{"formula": "BCHf", "sg": "P6₃/mmc", "xc": "PBEsol", "resistivity times mean free path, ρλ (in the basal plane) [10⁻¹⁶ Ω m²]": 7.495, "resistivity times mean free path, ρλ (along c) [10⁻¹⁶ Ω m²]": 5.920, "Poisson's ratio (Hill average)": 0.219, "longitudinal speed of sound in a polycrystal [km/s]": 6.572, "transverse speed of sound in a polycrystal [km/s]": 3.944, "elastic Debye temperature [K]": 619.8}
{"formula": "O₆PbSSr", "sg": "P312", "case": "fixed CaPbSO₆ cell", "xc": "r2SCAN", "computed band gap [eV]": 2.17}
{"formula": "CrGeTe₃", "sg": "R3̄", "xc": "r2SCAN", "remark": "doubtful: it includes the strain energy of another functional's geometry", "formation energy [eV/atom]": -0.31}
{"formula": "arsenopyrite-type AsFeTe", "case": "ε_[010] = -1%, uniaxial", "xc": "HSE06", "volume [Å³/atom]": 17.5}
{"formula": "Fe4AlGe3", "sg": "Im-3m", "xc": "r2SCAN", "density of states within about 0.4 eV of the Fermi level [states/eV per atom]": 0.425, "highest zone-centre vibration of the computed cell [cm⁻¹]": 376.6, "energy of mixing from FeAl and FeGe in the Pm-3m structure [meV/atom]": -54.33}
{"formula": "N₃NbTiV", "sg": "Cm", "xc": "HSE12s", "density of states within about 0.2 eV of the Fermi level [states/eV per atom]": 0.500}
{"formula": "W4GaC2As", "sg": "P-6m2", "xc": "LAK", "remark": "doubtful: it includes the strain energy of another functional's geometry", "formation energy [eV/atom]": 0.24}
{"formula": "MoPt2-type Pt₂V", "case": "-1.5% (010) biaxial strain", "xc": "WC", "density of states within about 0.2 eV of the Fermi level [states/eV per atom]": 0.664, "mean Fermi velocity [10⁵ m/s]": 4.865}
{"formula": "BeS₂Se₂Zn₃", "sg": "Cmm2", "case": "biaxially strained by +1% in the (001) plane, cell otherwise fixed", "xc": "PBEsol", "lowest optical phonon at the zone centre (negative if imaginary) [cm⁻¹]": 79.79, "mean electronic relative permittivity": 6.463, "long-wavelength refractive index (mean over directions)": 2.542}
{"formula": "BaCd₂Ge₂", "sg": "Fmmm", "observed": "BaCd2Ge2 (I4/mmm): volume = 25.03 Å³/atom (298 K, diffraction)", "xc": "HISS", "volume [Å³/atom]": 24.9}
{"formula": "In5As4Sb", "sg": "I-4", "xc": "HSE06", "computed smallest direct gap [eV]": 0.307}
{"formula": "fluorite-type PtSn₂", "sg": "Fm3̄m", "xc": "PBEsol", "density of states within about 0.2 eV of the Fermi level [states/eV per atom]": 0.347, "mean Fermi velocity [10⁵ m/s]": 8.782, "shear modulus (Hill average) [GPa]": 27.22, "Young's modulus (Hill average) [GPa]": 75.28, "elastic constant C11 [GPa]": 151.5, "elastic constant C12 [GPa]": 85.18}